DFT results

compound  symmetry  case  theory  result  measured
Fe2NiAl3  #123  -  TM  formation energy -0.44 eV atom⁻¹  -
antiperovskite Ca3SnO  Pm-3m  +1.5% uniaxial strain along [111]  DFT (LDA)  mean atomic volume 21.1 Å³/atom  unstrained Ca3SnO (Pm-3m): volume 22.59 Å³/atom (diffraction)
1T-zirconium(IV) selenide  #164  under 0.5 GPa  rVV10  elastic stiffness coefficient c33 51.51 GPa; elastic stiffness coefficient c44 13.32 GPa; Poisson's ratio (Hill) 0.242  -
BaEuAg2Cu2Ge4  C222  -  DFT-PBEsol  mean atomic volume 19.7 Å³/atom  -